Li3ReO4 (lithium rhenium oxide) (space group I-42m) (at 10 GPa) was studied in HSEsol+SOC, where its calculated band gap equals 1.7 eV.
Within AM05, Rb2LiRhBr6 (space group P-3m1) (+3% uniaxial strain along [11-20]) is found to have a calculated band gap of 1.3 eV.
Cu3Au-type Cu3Pt was studied in r2SCAN, where its calculated band gap equals 0.0 eV. Experiment gives Cu3Pt (Pm-3m) a band gap of 0 eV (ordered L1_2, metallic, no gap).
Within r2SCAN, ordered Ti0.25Zr0.75 (space group Pm-3m) is found to have a calculated band gap of 0.0 eV. Experimentally, Ti0.25Zr0.75 (alloy, α (hcp), P63/mmc) has a band gap of 0 eV (a metal, no gap).
Within HSE06, CaMgGe (calcium magnesium germanide) (space group F-43m) (on the lattice of CaMgSi) is found to have a calculated band gap of 1.1 eV.
Within HSE06, antifluorite Rb2S is found to have a calculated band gap of 2.9 eV.
CsLiCdTe2 (cesium lithium cadmium telluride) (space group I-4m2) was studied in DSH, where its calculated band gap equals 2.8 eV.
Within HSE06, SrO2 (strontium oxide) (space group Cmcm) is found to have a calculated band gap of 4.4 eV.
Within PBEsol, B2NP (space group R3m) (+0.75% biaxial strain in the (0001) plane) is found to have a calculated band gap of 0.2 eV.
SnCaSb2O8 (space group Cmmm) was studied in DD-RSH-CAM, where its calculated band gap equals 4.2 eV.
Within HSE06, In2Se (space group P-3m1) is found to have a calculated band gap of 0.0 eV.
intermetallic Pd2AuZn6 (space group P-62m) was studied in r2SCAN, where its calculated band gap equals 0.0 eV.
intermetallic TaW2 (space group Cmcm) (on the lattice of TaNb2) was studied in r²SCAN+SOC, where its calculated band gap equals 0.0 eV.
Cu2BaGeS4 (space group P3121) (at 2 GPa) was studied in PBEsol, where its calculated band gap equals 1.2 eV. In the lab, Cu2BaGeS4 (P3121) at ambient pressure shows a band gap of 2.47 eV (powder).
Co3Al2Ge2 (cobalt aluminum germanide) (space group Immm) (on the lattice of Co3Ga2Ge2) was studied in HSE03, where its calculated band gap equals 0.0 eV.
Within MS1, Al2In2As3P (space group R3m) is found to have a calculated band gap of 1.1 eV.
BeCd2Se3 (beryllium cadmium selenide) (space group P3m1) was studied in MN12-SX, where its calculated band gap equals 1.8 eV.
Ta2Ni4Al5Ge (tantalum nickel aluminum germanide) (space group I4/mmm) was studied in HSE06, where its calculated band gap equals 0.0 eV.
Within AM05, Sr2AlNbO6 (strontium aluminum niobium oxide) (space group I4/m) is found to have a calculated band gap of 3.1 eV.
FeSi-type RuSi (-3% uniaxial strain along [001]) was studied in TASK (remark: doubtful: the gap is so narrow that the bands may be crossed or inverted), where its calculated band gap equals 0.1 eV. As measured, unstrained RuSi (P213) has a band gap of 0.31 eV (activated resistivity).
ordered Hf0.5Ti0.5Ru (space group Fm-3m) (-1.2% biaxial strain in the (001) plane) was studied in HSE06, where its calculated band gap equals 0.0 eV.
intermetallic Ti6NbMo2Ni3 (space group Cmmm) was studied in HISS, where its calculated band gap equals 0.0 eV.
cubic Na2S was studied in HSE06@PBE, where its calculated band gap equals 3.5 eV.
Cs4MoWO4S4 (space group C2) was studied in HSE06, where its calculated band gap equals 3.5 eV.